Calculated properties

GaB4P5 (Cm), -1.2% biaxial strain in the (001) plane
functional: GFN1-xTB (tight binding)
volume: 13.6 Å3/atom

Al4InN5 (R-3m)
functional: PBEsol
theoretical band gap E_g: 2.85 eV
observed: Al0.8In0.2N (alloy, P63mc): band gap 4.24 eV (film, along c, 300 K, spectroscopic ellipsometry)